Crystal & Space group & Case & Functional & Calculated bandgap [eV] & measured \\
\hline
RbSn2Br5 & I4/mcm & - & HSE06+D3 & 2.97 & band gap = 3.08 eV (powder, diffuse reflectance) \\
antimony trifluoride (SbF3) & #40 & - & B3LYP & 6.13 & optical gap = 4.3 eV (UV-vis-NIR absorption edge) \\
gallium phosphide (GaP) & - & on the r2SCAN structure & DD-RSH-CAM with spin-orbit coupling & 2.29 & band gap = 2.35 eV (sphalerite, 298 K) \\
K2PdSe10 & #55 & on the r2SCAN+rVV10 structure & HISS & 1.95 & - \\
CsGeB3O7 & #33 & on the r2SCAN structure & DD-RSH-CAM with spin-orbit coupling & 9.65 & band gap = 5.76 eV \\
TlCl & Pm-3m & on the r2SCAN+rVV10 structure & DD-RSH-CAM with spin-orbit coupling & 2.78 & band gap = 3.2 eV (cubic) \\
rock-salt SmS & Fm-3m & 4f electrons in the valence & RPBE & 0.00 & band gap = 0.2 eV (4f-5d transition, approximate) \\
rock-salt cobalt(II) oxide & #225 & - & r²SCAN0 & 4.82 & - \\
chalcopyrite copper aluminum diselenide & - & - & revTPSS & 1.14 & band gap = 2.67 eV (direct) \\
barium orthotitanate (Ba2TiO4) & #14 & - & PBE+D3 & 4.31 & - \\
KOs2O6 & Fd-3m & - & B3LYP & 0.00 & band gap = 0 eV (β-pyrochlore, a metal, no gap) \\
chromium(II) sulfide (CrS) & #15 & - & HSE06 & 2.00 & - \\